IS4Sb2Sc [P4/mmm]
functional: PET-MAD-S 1.6 (machine-learned potential)
V/N: 31.5 Å3/atom

ZrRuN2 [R-3m]
functional: PBE
calculated smallest valence-to-conduction band gap at the same k-point: 0.765 eV

Al6GaN7 [R3m], +0.5% biaxial strain in the (0001) plane
functional: PBEsol
lattice strain Δd/d_0 of the (0001) planes: -0.190 %

Sr6GaAs5 [P63/mcm]
functional: HSE06@PBE
calculated energy gap: 1.16 eV

B2InN6Sc3 [C2]
functional: PET-MAD-S 1.6 (machine-learned potential)
formation energy from the elements: -0.90 eV per atom

bcc Na
functional: SevenNet-0 (machine-learned potential)
V/N: 37.2 Å3/atom
lab value: volume 39.49 Å³/atom (293 K, diffraction)

B32 LiZn
functional: LDA (VWN)
density of electronic states g(E) within roughly 0.2 eV on either side of the Fermi level: 0.319 states/eV per atom
avg. Fermi velocity v_F: 9.805 10⁵ m/s

Cr6Si2Y3 [I-42m]
functional: PBE
V/N: 17.5 Å3/atom

SeTe2Zn3 [P3m1]
functional: PBEsol
calculated smallest valence-to-conduction band gap at the same k-point: 0.576 eV

tetragonal perovskite KNbO3
functional: WC
remark: doubtful: it includes the strain energy of another functional's geometry
formation energy from the elements: -2.61 eV per atom
lab value: KNbO3 (orthorhombic perovskite, Amm2): formation enthalpy -1336 kJ/mol, or -2.769 eV/atom (powder, 298 K, oxide melt solution calorimetry with thermochemical cycle)

AsCa2Rb2Sb [P4mm], +1% biaxial strain in the (001) plane
functional: PBEsol
min. optical phonon freq. at Γ (imag. as negative): 39.61 cm⁻¹

BiF6Zn [R-3], -2.4% uniaxial strain along [0001]
functional: PBE
calculated energy gap: 0.00 eV

GeHfO4 [Pmn21], +0.8% biaxial strain in the (001) plane
functional: PBEsol
E_strained − E_unstrained: 0.682 meV/atom
average in-plane stress (tensile positive): 0.865 GPa

Ba3HfO9Sn2 [P4/mmm]
functional: PBE
conduction-band effective mass: 0.23 mₑ

GaAl3O6 [Cm], +1.6% uniaxial strain along [001], other dimensions held
functional: PW91
conduction-band effective mass: 0.33 mₑ

wurtzite AlP, -1.2% biaxial strain in the (11-20) plane
functional: GFN1-xTB (tight binding)
remark: without LO-TO splitting
highest-frequency Γ mode without LO–TO splitting: 384 cm⁻¹